First-principles data

1. HfZr2Zn3 (space group P4/mmm): AM05 (remark: doubtful: it includes the strain energy of another functional's geometry) energy of formation -0.2 eV per atom
2. VWMoRu(110) surface (space group F-43m, no. 216), 4.3 Å thick film: MS1 density of states within about 0.2 eV of the Fermi level 0.916 states/eV per atom
3. NiPt$_{3}$TiSi$_{3}$ (space group Cmm2, no. 35): PET-OMat-S (machine-learned potential) volume 14 Å³ per atom
4. A15 Ta$_{3}$Au (space group Pm-3n, no. 223), substitutional Co on the Au site, substituted fraction x = 1/8: BEEF-vdW (remark: doubtful: it includes the strain energy of another functional's geometry) substitution energy -0.4 eV
5. δ-lithium aluminium oxide: MACE-MPA-0 (machine-learned potential) volume 8 Å³ per atom [observed: LiAlO2 (P41212): volume 10.43 Å³/atom (345 K, diffraction)]
6. ScRhCuAl (space group F-43m): SevenNet-0 (machine-learned potential) lowest optical phonon at the zone centre (negative if imaginary) 82.03 cm⁻¹
7. Pt$_{2}$NiCu$_{2}$Al$_{7}$ (space group Cm, no. 8), substitutional Au on the Cu site (next to 8 Al), 12.5% Au-doped: DFT-PBEsol density of states within about 0.4 eV of the Fermi level 0.410 states/eV per atom
8. TiTaCr$_{4}$ (space group F-43m, no. 216): HISS density of states within about 0.4 eV of the Fermi level 0.360 states/eV per atom
9. Ti$_{3}$Ni (space group Imm2, no. 44): r2SCAN+rVV10 density of states within about 0.4 eV of the Fermi level 1.078 states/eV per atom
10. SnTe$_{5}$ (space group Cmcm, no. 63): rev-vdW-DF2 density of states within about 0.4 eV of the Fermi level 0.619 states/eV per atom
11. A15 V$_{3}$Sn (space group Pm-3n, no. 223): DFT-PBEsol density of states within about 0.4 eV of the Fermi level 1.369 states/eV per atom
12. Cs$_{2}$SrCdAs$_{2}$ (space group P-4m2, no. 115), substitutional Ra on the Cs site, substituted fraction x = 1/8: DFT-HSE06 substitution energy 0.1 eV
13. Ca$_{3}$InN$_{3}$(0001) surface (space group P6$_{3}$/m, no. 176), 7.5 Å thick film: DFT (LDA) (remark: doubtful: it includes the strain energy of another functional's geometry) surface energy 0.7 J/m²
14. Ta$_{3}$CrAl$_{2}$C$_{2}$ (space group P3m1, no. 156), neutral Al-on-Ta antisite (site 3 of 3), 32 atoms per supercell, pure elements as reference: BEEF-vdW (remark: doubtful: it includes the strain energy of another functional's geometry) defect formation energy 1.5 eV
15. Y$_{2}$CoNiSn (space group Pm, no. 6): DFT (LDA) (remark: doubtful: it includes the strain energy of another functional's geometry) energy of mixing from Y2Ni2Sn and Y2Co2Sn in the Cmmm structure -4.093 meV/atom
16. Hf$_{8}$C$_{3}$As$_{2}$N$_{3}$ (space group P-3m1, no. 164): PET-MAD-S 1.6 (machine-learned potential) energy of formation -1.4 eV per atom